Calculated properties

Crystal; Space group; System; Method; Remark; Highest Γ-point phonon frequency [cm^-1]; observed
alpha-titanium; -; under biaxial strain of -0.8% in the (0001) plane; vdW-DF-C09; without LO-TO splitting; 193; -
SiSn; P3m1; -; GFN1-xTB (tight binding); without LO-TO splitting; 487; -
aluminum antimonide (AlSb); -; -; PET-MAD-S 1.6+D3(BJ) (machine-learned potential); without LO-TO splitting; 311; highest zone-centre phonon 319 cm⁻¹ (infrared reststrahlen reflectivity)
Ga2AlIn3Sb6; P31m; -; PBE; without LO-TO splitting; 280; -
In4YB3N8; P3m1; -; MACE-MPA-0 (machine-learned potential); without LO-TO splitting; 1076; -
perovskite cesium cadmium fluoride; -; -; PBEsol; without LO-TO splitting; 381; -
AlNa3CSe; Ima2; -; MACE-MPA-0 (machine-learned potential); without LO-TO splitting; 623; -
indium suboxide (In2O); Pn-3m; -; MACE-MPA-0 (machine-learned potential); without LO-TO splitting; 236; -
AlPd5I2; -; 2D sheet, uniaxial strain ε_yy = +1.5%, y in-plane and ⊥ shortest lattice vector; r2SCAN; without LO-TO splitting; 265; -
rocksalt hafnium nitride; Fm-3m; -; PBE; without LO-TO splitting; 487; -
3R-molybdenum disulphide; R3m; under uniaxial strain of +2.4% in the [11-20] direction; GFN1-xTB (tight binding); "doubtful: it relaxed to a cell whose proportions differ from the given one's by over 8%; without LO-TO splitting"; 398; unstrained MoS2 (P63/mmc): highest zone-centre phonon 470 cm⁻¹ (300 K, infrared reflectivity)
MoSSe; P63mc; +2.4% biaxial strain in the (0001) plane; MACE-MPA-0+D3(BJ) (machine-learned potential); without LO-TO splitting; 417; MoSSe (Janus 2H-type monolayer, P3m1): highest zone-centre phonon 444 cm⁻¹ (monolayer, 10 K, Raman)